Calculated properties

crystal; space group; system; theory; V/N [Å3/atom]; expt.
Co2PdPtNi2; P3m1; +0.8% uniaxial strain along [0001]; SevenNet-0 (machine-learned potential); 12.7; -
PtMoSi; P-62m, #189; at 3 GPa; PBEsol; 14.3; -
wurtzite gallium monoarsenide; -; -; MACE-MPA-0 (machine-learned potential); 23.7; GaAs (F-43m): volume = 22.59 Å³/atom (diffraction)
HfPtSi; Pnma, #62; -; vdW-DF-cx; 16.0; volume = 15.91 Å³/atom (diffraction)
rhombohedral elemental bismuth; R-3m, #166; -; PBE+D3; 35.8; volume = 35.39 Å³/atom (diffraction)
CSi2N4; P21/m, #11; +1% uniaxial strain along [010]; MACE-MPA-0 (machine-learned potential); 9.2; -
K5AgS3; P-62m, #189; -3% biaxial strain in the (0001) plane; MACE-MPA-0 (machine-learned potential); 31.3; -
K2TiMoO6; P4/mmm, #123; at 10 GPa; PET-OMat-S (machine-learned potential); 11.7; -
Ag4CuNiSn2; Pm, #6; +1.6% biaxial strain in the (100) plane; PBE; 17.8; -
tungstia (WO3); Cmcm, #63; -2% uniaxial strain along [100]; PBE; 14.2; unstrained WO3 (P21/c): volume = 13.22 Å³/atom (diffraction)
ditantalum pentoxide (Ta2O5); Cmmm, #65; -1% uniaxial strain along [010]; CHGNet 0.3.0 (machine-learned potential); 14.1; unstrained Ta2O5 (Pmmm): volume = 12.73 Å³/atom (diffraction)
willemite-II trisilicon tetranitride; -; -; PBEsol; 9.6; Si3N4 (P63/m): volume = 10.39 Å³/atom (150 K, diffraction)
PtNiAl3; P3m1; at 16 GPa; CHGNet 0.3.0 (machine-learned potential); 13.8; -
SnSi5; P-3m1, #164; -; MACE-MPA-0 (machine-learned potential); 22.8; -
ZrCo2; Fd-3m, #227; -; CHGNet 0.3.0 (machine-learned potential); 13.7; volume = 13.89 Å³/atom (diffraction)
BST 50/50 (BaSrTi2O6); Fm-3m, #225; -; SevenNet-0 (machine-learned potential); 12.7; -
Ta2MoC3; I4/mmm, #139; -3% uniaxial strain along [100]; PBE; 10.8; -
Hg2PBr; R3m, #160; -1.5% biaxial strain in the (0001) plane; PBE+D3(BJ); 29.1; -
CaMg2Sb2; P-3m1, #164; -; LDA; 27.1; volume = 28.51 Å³/atom (diffraction)
Nb4VSe8; P63/mmc, #194; at 8 GPa; r²SCAN; 19.0; -
beta-cristobalite SiO2; I-42d; -; PW91; 15.6; SiO2 (P3121): volume = 12.58 Å³/atom (diffraction)
La2TiFeO6; R-3, #148; -2% biaxial strain in the (0001) plane; SevenNet-l3i5 (machine-learned potential); 12.4; -
FeB-type titanium monosilicide; Pnma, #62; -2.4% uniaxial strain along [100]; LDA; 14.1; -
Ag2SiTeO6; R3, #146; +3.6% biaxial strain in the (0001) plane; MACE-MPA-0 (machine-learned potential); 13.3; -